DFT results

* cubic AlCoMn₂ (F-43m, No. 216), (111) facet: r2SCAN meta-GGA E_surf 2.41 J m⁻²
* monoclinic GaIn₃N₄ (Cm, No. 8): HSE06 hybrid DFT theoretical bandgap 1.01 eV
* monoclinic Ag₂F₈Zn₃ (C2/m, No. 12), Ca replacing Ag (Ca_Ag): a hydrogen-like model (on r²SCAN's band mass) (remark: a hydrogen-like estimate) HSE06 donor ionization energy 0.12 eV, HSE06 ionization energy of the deepest defect level, measured from the nearer band edge 0.12 eV
* triclinic Ir₆O₃₆TlY₁₇ (P1, No. 1): r2SCAN meta-GGA modulus of rigidity (G) 38 GPa, Young's modulus (Y) 105 GPa
* antifluorite Mg2Ge (Fm-3m): r2SCAN meta-GGA heat of formation -0.35 eV/atom; vs lab value: formation enthalpy -27.53 kcal/mol (298 K)
* Ta3Al (Pm-3n): r²SCAN+rVV10 theoretical bandgap 0.00 eV; vs lab value: Ta3Al (phase not stated): band gap 0 eV (metallic, no gap)
* Hg2GeTe4 (I-42m), neutral Te vacancy, Te-rich: r²SCAN+rVV10 energy of formation 1.21 eV
* monoclinic Se₃Sn (P2₁/m, No. 11): r²SCAN+rVV10 elongation of the crystal's equilibrium form 1.32, degree of flatness of the equilibrium particle shape 1.091, proportion of the equilibrium particle surface occupied by the dominant facet type 23 %, average surface energy γ_avg of the Wulff particle 0.27 J m⁻², formation energy of a 5 nm nanoparticle -0.119 eV/atom, sphericity of the Wulff shape 0.91
* tetragonal GeMg₂P₄Sn (I-4, No. 82), (110) facet: HSE06, as a correction to r²SCAN+rVV10 IP (HSE06) 5.83 eV, electron affinity χ calculated with HSE06 3.58 eV
* tetragonal BaLi₂SnTe₄ (I-42m, No. 121): r²SCAN+rVV10 modulus of rigidity (G) 14 GPa, Young's modulus (Y) 36 GPa
* orthorhombic CaCs₂Te₂ (Ibam, No. 72): r2SCAN meta-GGA heat of formation -1.50 eV/atom
* rhombohedral Ga₂Mg₃Se₆ (R3, No. 146): r²SCAN+rVV10 net magnetic moment μ 0.00 μ_B/atom
* monoclinic Cr₃Ir₇ (C2/m, No. 12): r2SCAN meta-GGA spin polarization of the current (negative for minority spin) 0.00 %, min. plasma freq. over all directions 2.86 eV, maximum plasma frequency over all directions 4.50 eV, electron mean free path–resistivity product λρ_0 12.9 10⁻¹⁶ Ω m², ρλ along the best axis 9.8 10⁻¹⁶ Ω m², resistivity × electron MFP, worst axis 23.3 10⁻¹⁶ Ω m²
* orthorhombic Nb₄PTe₄ (Pbam, No. 55), (010) facet: r²SCAN+rVV10 work function φ 4.57 eV
* orthorhombic Dy₂NbO₇Sc (Imma, No. 74): r2SCAN meta-GGA modulus of rigidity (G) 100 GPa, Young's modulus (Y) 254 GPa
* monoclinic Ba₆OSi₂ (P2₁/c, No. 14): r2SCAN meta-GGA ion-clamped dielectric constant (r²SCAN) 17.98
* Sn3As2Te6 (R-3m): r²SCAN+rVV10 mass per unit volume 6.41 g/cm³, E_coh per atom 2.97 eV/atom
* clinopyroxene CaGe₂MnO₆: r2SCAN meta-GGA incompressibility 102 GPa
* LaIn4 (Cmmm), (151) surface: r2SCAN meta-GGA E_surf 0.63 J m⁻²
* triclinic BBi₁₇O₃₆Sc₆ (P1, No. 1): r²SCANh theoretical E_g^dir 3.51 eV, theoretical energy gap including spin-orbit interaction 3.22 eV, mass per unit volume 7.68 g/cm³
* B20 GeRu (P2₁3, No. 198): r2SCAN meta-GGA atomic volume 14.3 Å³/atom
* monoclinic CuGaOS (P2₁/c, No. 14): HSE06 hybrid DFT theoretical E_g^dir 1.16 eV, theoretical energy gap including spin-orbit interaction 1.16 eV, mass per unit volume 4.39 g/cm³, E_compound − E_competing phases 56 meV/atom
* triclinic Ca₄O₁₁Ti₄ (P1, No. 1), (001) facet: r²SCAN+rVV10 E_surf 1.29 J m⁻²
* orthorhombic CePd₂Sn₃ (Pbcm, No. 57), (101) facet: RPBE RPBE ΔE_ads(*O) -0.79 eV, DFT-RPBE CO adsorption energy -0.96 eV, RPBE ΔΔE_ads (O − CO) 0.163 eV
* pyrite-type CdSe₂, neutral Se vacancy (V_Se): r²SCAN+rVV10 ΔM_tot per vacancy 0.00 μB
* orthorhombic BaPdS₂ (Cmcm, No. 63), neutral S vacancy (V_S): r²SCANh ΔM_tot per vacancy 0.00 μB
* wurtzite MgTe: an optimally tuned hybrid with spin-orbit coupling theoretical bandgap 3.98 eV; vs lab value: band gap 3.49 eV (β, wurtzite, direct)
* tetragonal Ca₄O₅Zn (I4, No. 79): an estimate of Ce³⁺'s light (PBEsol ΔSCF and a learned potential's force constants, scaled to measurement) estimated Ce³⁺ 5d–4f photoluminescence (PL) energy 2.25 eV
* trigonal SeTeTi (P3m1, No. 156): r²SCAN+D4 theoretical bandgap 0.00 eV
* tetragonal AgInMg₂Te₄ (I-42m, No. 121): r²SCAN+rVV10, without spin-orbit coupling, over all directions m_e* 0.18 m₀
* rhombohedral Ag₃SnTe₃ (R-3, No. 148), (01-12) facet: r2SCAN meta-GGA work function φ 5.06 eV
* rhombohedral Au₆Ba₁₂Pt (R-3, No. 148): r2SCAN meta-GGA heat of formation -0.62 eV/atom